Simulation summary

We ran r2SCANh on As4In5Sb in R3m (uniaxial strain ∥ [11-20]: +1.5%) and found that its calculated E_gap is 0.0 eV.
When La2TiY in Pmmm is calculated with AM05, the calculated E_gap is 0.0 eV.
We ran r2SCAN+D4 on AuBa2IO2 in R-3m and found that its average high-frequency dielectric constant is 3.813, its orientationally averaged refractive index in the long-wavelength limit is 1.953 and its birefringence (n_e − n_o) is 0.045.
We ran optB88-vdW on InN4Sc2Y in R3m (remark: doubtful: it includes the strain energy of another functional's geometry) and found that its formation enthalpy is -1.5 eV atom⁻¹.
When AsCdNTh in R-3m is calculated with hybrid DFT (HSE06) (remark: doubtful: it includes the strain energy of another functional's geometry), the formation enthalpy is -1.1 eV atom⁻¹.
When AuCl6InZr in P3m1 is calculated with hybrid DFT (HSE06), the calculated E_gap is 3.0 eV.
When RuSn3Sr in I4mm is calculated with DFT-PBEsol, the lowest optical-branch frequency at the BZ center (negative for an imaginary mode) is 62.03 cm-1.
When CLa2 in P4/mmm is calculated with DFT-PBEsol, the (ρλ)_avg over directions is 13.66 10⁻¹⁶ Ω m², the (ρλ)_ab is 13.60 10⁻¹⁶ Ω m², the ρ × λ parallel to the c axis is 13.80 10⁻¹⁶ Ω m², the ν (Hill average) is 0.281, the longitudinal sound velocity v_l (polycrystalline) is 4.101 km/s and the transverse sound velocity v_t of the polycrystalline aggregate is 2.262 km/s.
We ran DFT-PBEsol on GeO8Si3 in P2/m and found that its θ_D^el is 1021 K.
When PdSb2Sn in Cmmm is calculated with DFT (LDA), the volume is 24 Å3/atom.
We ran DFT (r2SCAN) on HfN6Ta2Zr3 in P-6m2 (lattice fixed to that of HfTa2Nb3N6) (remark: doubtful) and found that its c-axis electron-phonon resistivity at room temperature is 23.38 μΩ-cm.
We ran r2SCAN+SOC on CsF6RbTe in P3 and found that its formation enthalpy is -2.6 eV atom⁻¹.
We ran DFT (LDA) on AlB2-type B2Y in P6/mmm and found that its density of states within about 0.4 eV of the Fermi energy is 0.367 states/eV per atom, its ħω_p (directional average) is 5.304 eV, its Drude plasma frequency for light polarized in the basal plane is 5.535 eV, its ω_p ∥ c is 4.809 eV, its (ρλ)_avg over directions is 11.03 10⁻¹⁶ Ω m² and its (ρλ)_ab is 9.943 10⁻¹⁶ Ω m².
We ran DSH on As2Cu3K3 in R-3m and found that its calculated E_gap is 2.6 eV.
When CaCuO2 in P4/mmm (uniaxial strain ∥ [110]: -0.75%) is calculated with PBEsol+DMFT, the largest local d moment surviving at long times in the paramagnet is 0.230 Bohr magnetons, the largest instantaneous d-shell moment m_inst is 0.792 Bohr magnetons and the ratio of the quasiparticle effective mass to the band mass is 2.047.
We ran DFT (r2SCAN) on InAlSe2 in C2/c and found that its formation enthalpy is -0.8 eV atom⁻¹.
In the lab, La2O3 (Ia-3) shows a volume of 18.62 Å³/atom (diffraction). When A-type La2O3 is calculated with rVV10, the volume is 17 Å3/atom.
We ran r2SCAN+SOC on TiNiSi2 in P4/nmm and found that its density of states within about 0.2 eV of the Fermi energy is 0.690 states/eV per atom.
In experiments on O2Ti (Pnma), a = 9.459, b = 2.958, c = 4.902 Å (diffraction, on the paper's own axes) and the density is 3.87 g/cm³ (O2Ti-R (ramsdellite)). When ramsdellite O2Ti in Pnma is calculated with DFT (r2SCAN), the a-axis lattice constant is 9.403 Å, the unit-cell parameter b is 2.960 Å, the unit-cell edge length c is 4.887 Å, the calculated density is 3.901 g cm⁻³, the mean distance to the closest neighbouring atom is 1.878 Å and the minimum first-shell coordination distance d_min of O is 1.868 Å.
We ran rMS-RPBEl on BaF6FeZn in P312 and found that its volume is 17 Å3/atom.
We ran DFT-PBEsol on GaO4Ta in C2/m and found that its formation enthalpy is -2.5 eV atom⁻¹.
When Ca4MgTe5 in R-3m is calculated with SCAN, the calculated direct band gap is 2.779 eV.
We ran DFT (r2SCAN) on BeCdP4Si2 in I-4 and found that its incompressibility is 91 GPa.
When La2S2Te in Immm is calculated with DFT (r2SCAN), the volume is 36 Å3/atom.